Computed values

| formula | symmetry | case | functional | remark | result | experiment |
|---|---|---|---|---|---|---|
| Pd | Fm-3m | - | PBEsol | doubtful | electronic DOS in a window of about ±0.4 eV centered on the Fermi energy 1.626 states/eV per atom | - |
| Y$_{2}$Te$_{2}$Se | - | two-dimensional structure, two layers, parallel, Te over Te | PBE+D3(BJ) | - | interlayer binding energy of the bilayer 0.260 J/m2 | - |
| tin monophosphide (SnP) | No. 164 | - | PBE | - | a-axis lattice constant 4.164 angstrom; unit-cell parameter c 6.959 angstrom; mass density 4.758 g/cm^3; average nearest-neighbor distance 2.443 angstrom; average bond length from Sn to its 3 closest atoms 2.693 angstrom | a = 4.392, c = 6.04 Å (hexagonal); SnP (hexagonal): density 4.98 g/cm³ (298 K) |
| ordered Sc$_{0.25}$In$_{0.5}$Ga$_{0.25}$N | No. 166 | - | SevenNet-l3i5 (machine-learned potential) | - | formation energy from the elements -0.30 eV per atom | - |
| MgZnO2 | P3m1 | - | SevenNet-0 (machine-learned potential) | - | formation energy from the elements -2.07 eV per atom | - |
| ordered Hf$_{0.5}$Ti$_{0.5}$GeSi | No. 22 | 1 + 1 superlattice | WC | doubtful: it includes the strain energy of another functional's geometry | formation energy from the elements -0.52 eV per atom | - |
| ZrS2 | - | sheet, two layers, parallel, S over S | PBE+D3(BJ) | - | a-axis lattice constant 3.638 angstrom; average nearest-neighbor distance 2.557 angstrom; vertical distance between the top and bottom atoms 9.190 angstrom; center-to-center interlayer distance 6.271 angstrom | - |
| PtSeTe | No. 156 | - | LDA | - | calculated E$_{gap}$ 0.00 eV | - |
| ordered W$_{0.5}$Mo$_{0.5}$SeS | No. 156 | 4 + 4 superlattice | PBE+D3(BJ) | - | volume per atom 18.5 Å3/atom | - |
| tantalum niobium carbide (TaNb$_{5}$C$_{6}$) | No. 189 | - | PBE | doubtful: it includes the strain energy of another functional's geometry | formation energy from the elements -0.53 eV per atom | - |
| ZrSnGeSiO$_{8}$ | No. 6 | 2 + 2 superlattice | r²SCAN | doubtful: it includes the strain energy of another functional's geometry | formation energy from the elements -2.48 eV per atom | - |
| AuBiNCl | No. 160 | - | LDA | doubtful: it includes the strain energy of another functional's geometry | formation energy from the elements 0.41 eV per atom | - |
| ordered In$_{0.5}$Al$_{0.5}$P | No. 26 | - | GFN1-xTB (tight binding) | - | volume per atom 23.7 Å3/atom | - |
| NiPdAgSn | P4/mmm | 2 + 2 superlattice | PBEsol | - | calculated E$_{gap}$ 0.00 eV | - |
| intermetallic Fe$_{2}$CoAg | No. 47 | - | PBEsol | - | electronic DOS in a window of about ±0.4 eV centered on the Fermi energy 0.852 states/eV per atom; spin polarization ratio near the Fermi energy -55.38 %; largest on-site spin moment 2.664 μB | - |
| BaTaO3 | Pm-3m | - | PBE | doubtful: it includes the strain energy of another functional's geometry | formation energy from the elements -2.92 eV per atom | - |
| CuPt-ordered Ga$_{0.5}$Al$_{0.5}$As | No. 160 | - | LDA | doubtful: it includes the strain energy of another functional's geometry | formation energy from the elements -0.37 eV per atom | - |
| AlN | F-43m | - | PET-OMAD-S (machine-learned potential) | - | volume per atom 10.5 Å3/atom | AlN (P63mc): volume 10.43 Å³/atom (diffraction) |
| WS2 | - | sheet, two layers, turned 180°, S over a hollow | PBE+D3(BJ) | - | calculated minimum direct band gap 1.912 eV | - |
| ordered Cd$_{0.75}$Zn$_{0.25}$Te$_{0.25}$S$_{0.25}$Se$_{0.5}$ | No. 6 | 2 + 2 superlattice | mBJ | doubtful: the cells may differ in a second way, such as a distortion that only some of them made, so their differences needn't come from the stated change | orientationally averaged effective hole mass (harmonic average) 0.517 m0 | - |
| Ba$_{2}$CuO$_{2}$Te | No. 123 | - | PBE+U | - | electronic DOS in a window of about ±0.4 eV centered on the Fermi energy 0.308 states/eV per atom | - |
| B$_{4}$N$_{2}$AsP | No. 160 | 1 + 1 superlattice | PBE | - | formation energy from the elements -0.04 eV per atom | - |
| PtSSe | - | sheet, two layers, parallel, S over Pt | RPBE | doubtful | E$_{vac}$ − E$_{VBM}$ 4.80 eV | - |
| CoNiGeSi | No. 25 | - | optB88-vdW | - | electronic DOS in a window of about ±0.4 eV centered on the Fermi energy 0.478 states/eV per atom | - |
| lithium silver germanide (LiAg$_{2}$Ge) | No. 225 | - | LAK | - | calculated E$_{gap}$ 0.00 eV | - |
| stannite Cu2MnSnSe4 | I-42m | - | PBE | - | total magnetic moment per atom 0.60 μ_B/atom | - |
| gallium(II) sulfide (GaS) | - | two-dimensional structure | PBE+D3(BJ) | - | calculated minimum direct band gap 2.691 eV | - |
| ZrSnSe2S2 | Cm | 1 + 1 superlattice | PBE+D3(BJ) | - | electronic DOS in a window of about ±0.4 eV centered on the Fermi energy 0.194 states/eV per atom | - |
| ordered Ta$_{0.5}$Nb$_{0.5}$N | No. 25 | - | LAK | - | calculated E$_{gap}$ 0.00 eV | - |
| zinc thioaluminate (ZnAl$_{2}$S$_{4}$) | - | two-dimensional structure, two layers, parallel, S over a deeper S | vdW-DF-cx | - | electronic DOS in a window of about ±0.2 eV centered on the Fermi energy 0.111 states/eV per atom | - |
| intermetallic Mo$_{2}$Co$_{3}$Pt$_{3}$ | No. 115 | - | EAM (force field) | - | elastic constant C$_{44}$ 100.5 GPa; highest Γ-point phonon frequency of the simulation cell 237.1 cm⁻¹ | - |
| ordered W$_{0.5}$Mo$_{0.5}$Co$_{3}$ | No. 187 | - | LDA | - | electronic DOS in a window of about ±0.4 eV centered on the Fermi energy 0.962 states/eV per atom; spin polarization ratio near the Fermi energy -2.43 %; largest on-site spin moment 0.188 μB | - |